Computed values

compound & symmetry & case & method & remark & result & experiment \\
\hline
triclinic SnGeSi$_2$O$_8$ & P1 & (001)-plane biaxial strain: +1%, cell clamped out of plane & rigid-ion Morse (force field) & - & strain energy per atom 0.219 meV atom⁻¹; average in-plane stress (tensile positive) 0.225 GPa & - \\
hexagonal yttrium indium gallium oxide Y$_2$InGaO$_6$ & P-6m2 & - & DFT-PBE & - & E$_{form}$ -2.6 eV/atom & - \\
MgPbSn2O6 & R3 & - & DFT-PBE & - & density 7.028 g/cm³; mean nearest-neighbour distance 2.123 angstrom; length of lattice vector a 5.547 angstrom; unit-cell parameter c 15.03 angstrom; mean bond length between the Pb site and its 3 nearest neighbours 2.429 angstrom & - \\
alpha-Co & P6$_3$/mmc & +1% uniaxial deformation along [0001] & DFT (LDA) & - & magnetic moment per atom 1.5 μB per atom & unstrained Co (P63/mmc): saturation moment per atom 1.7 μB (bulk) \\
CoNi3Si8 & P4/mmm & - & DFT (LDA) & - & DOS near E$_F$ (about ±0.4 eV) 0.200 states/eV per atom & - \\
trigonal MgPbSeTe & P3m1 & at 3 gigapascals & hybrid DFT (HSE06) & - & calculated E$_g$ 1.2 eV & - \\
KTaO3 & Pm-3m & +2% biaxial strain in the (001) plane, other dimensions held & DFT-PBE & without LO-TO splitting & ω$_{max}$(Γ) 488 cm-1 & unstrained KTaO3 (Pm-3m): highest zone-centre phonon 543 cm⁻¹ (powder, 300 K, infrared reflectivity) \\
ZrTi3O8 & Cmmm & -1.6% biaxial strain in the (010) plane & DFT-PBE & - & longest Zr–neighbour distance in the first coordination sphere 2.105 angstrom; strain perpendicular to the (010) plane 0.527 % & - \\
SrCu2Ga & R-3m & - & WC & - & DOS near E$_F$ (about ±0.2 eV) 0.480 states/eV per atom; Fermi-surface average of v$_F$ 6.306 10⁵ m/s & - \\
TiSiC2 & P63mc & +1.6% biaxial strain in the (11-20) plane, other dimensions held & PET-MAD-S 1.6+D3(BJ) (machine-learned potential) & - & strain energy per atom 7.995 meV atom⁻¹; average in-plane stress (tensile positive) 6.714 GPa & - \\
tetragonal Al$_5$P$_4$Bi & I-4 & - & DFT-PBEsol & - & lowest Γ-point phonon frequency excluding acoustic modes (imaginary reported as negative) 91.86 cm-1 & - \\
orthorhombic scandium niobium silicide ScNbSi$_2$ & Amm2 & - & DFT-PBE & - & DOS near E$_F$ (about ±0.2 eV) 0.706 states/eV per atom; Fermi-surface average of v$_F$ 3.258 10⁵ m/s & - \\
monoclinic sodium lithium tin arsenide NaLiSn$_4$As$_4$ & P2/m & (001) plane strained biaxially by -1.6% & DFT (r2SCAN) & - & atomic volume 24 Å3/atom & - \\
rhombohedral In$_2$PAs & R3m & - & DFT (LDA) & doubtful: it includes the strain energy of another functional's geometry & E$_{form}$ -0.2 eV/atom & - \\
trigonal sodium germanide NaGe$_2$ & P-3m1 & in the unit cell of SrGe$_2$ & DFT-PBE & - & lowest Γ-point phonon frequency excluding acoustic modes (imaginary reported as negative) 88.77 cm-1 & - \\
tetragonal zirconium titanium oxide Zr$_3$TiO$_8$ & P-4m2 & at 2.5 gigapascals & DFT-PBEsol & - & atomic volume 11 Å3/atom & - \\
monoclinic TiSiO$_4$ & C2 & - & RPBE & doubtful & m$_h$* (harmonic average over directions) 1.711 m0 & - \\
Pd & - & - & AM05 & - & stiffness matrix element C44 77.36 GPa; Poisson's ratio from the Hill-averaged bulk and shear moduli 0.381; v$_L$ (polycrystal) 4.744 km s⁻¹; polycrystalline transverse sound velocity 2.083 km s⁻¹; elastic-constant Debye temperature T$_D$ 287.4 K & C44 71.2 GPa (fcc, 0 K), Poisson's ratio 0.39 (fcc), longitudinal speed of sound 4.68 km/s, transverse speed of sound 1932 m/s, or 1.932 km/s (polycrystal, 293 K), Debye temperature 274 K (compiled low-temperature limit) \\
hexagonal Al-Sn compound AlSn & P-6m2 & - & DFT-PBE & - & E$_{form}$ 0.2 eV/atom & - \\
rhombohedral platinum nickel telluride PtNiTe$_2$ & R3m & (0001)-plane biaxial strain: +2.25%, cell clamped out of plane & optB88-vdW & - & DOS near E$_F$ (about ±0.2 eV) 0.568 states/eV per atom; Fermi-surface average of v$_F$ 6.071 10⁵ m/s; strain energy per atom 12.35 meV atom⁻¹; average in-plane stress (tensile positive) 3.886 GPa & - \\
WMoN2 & P3m1 & - & revPBE & - & DOS near E$_F$ (about ±0.4 eV) 0.396 states/eV per atom & - \\
orthorhombic scandium tantalum hydride ScTaH$_2$ & Pmmm & (001) plane strained biaxially by +0.75% & DFT-PBEsol & - & longest Ta–neighbour distance in the first coordination sphere 1.904 angstrom; strain perpendicular to the (001) plane -0.647 % & - \\
cubic cobalt zinc chromium oxide CoZnCr$_4$O$_8$ & F-43m & - & DFT-PBEsol & - & E$_{form}$ -1.8 eV/atom & - \\
tetragonal BiHfBaNaO$_6$ & P4/nmm & - & DFT (r2SCAN) & - & atomic volume 14 Å3/atom & - \\
rhombohedral strontium iron zirconium oxide SrFe$_2$ZrO$_6$ & R32 & - & PW91 & - & DOS near E$_F$ (about ±0.2 eV) 0.433 states/eV per atom; near-E$_F$ spin polarization -75.14 %; largest single-site spin moment (m$_{max}$) 2.575 μB & - \\
tetragonal strontium ruthenium niobium oxide Sr$_2$RuNbO$_6$ & I4/m & (001) plane strained biaxially by -0.5% & DFT-PBE & - & atomic volume 13 Å3/atom & - \\
tetragonal Ni-Cu-Al compound Ni$_3$Cu$_3$Al$_2$ & P-4m2 & (110)-plane biaxial strain: -1.5%, cell clamped out of plane & DFT-PBEsol & - & DOS near E$_F$ (about ±0.2 eV) 0.328 states/eV per atom; average in-plane stress (tensile positive) -6.760 GPa & - \\
rhombohedral TiSi$_4$C$_5$ & R3m & (11-20) plane strained biaxially by +1.2% & DFT-PBE & - & unit-cell parameter c 39.41 angstrom; density 3.256 g/cm³; mean nearest-neighbour distance 1.921 angstrom; smallest first-neighbour distance of titanium 2.000 angstrom; longest Ti–neighbour distance in the first coordination sphere 2.104 angstrom; strain perpendicular to the (11-20) plane -0.461 % & - \\
In5AlN6 & Cm & at 10 GPa & DFT-PBEsol & - & longest N–neighbour distance in the first coordination sphere 2.167 angstrom; relative change in volume ΔV/V$_0$ -5.887 % & - \\
cubic magnesium zinc aluminum oxide MgZnAl$_4$O$_8$ & F-43m & (111) plane strained biaxially by +1.5% & DFT-PBEsol & - & calculated lowest direct band-gap energy E$_{dir}$ 4.122 eV & - \\
Ti & Im-3m & - & DFT-PBEsol & - & density 4.836 g/cm³; mean nearest-neighbour distance 2.774 angstrom; length of lattice vector a 3.203 angstrom; mean bond length between the Ti site and its 8 nearest neighbours 2.774 angstrom & density 4.4 g/cm³ (β, bcc, high-temperature phase), a = 3.311 Å (β, A2 (bcc), phase stable above about 882 C) \\
CoAl & R-3m & - & LAK & - & DOS near E$_F$ (about ±0.2 eV) 0.495 states/eV per atom; Fermi-surface average of v$_F$ 4.718 10⁵ m/s; near-E$_F$ spin polarization -42.74 %; largest single-site spin moment (m$_{max}$) 1.562 μB & - \\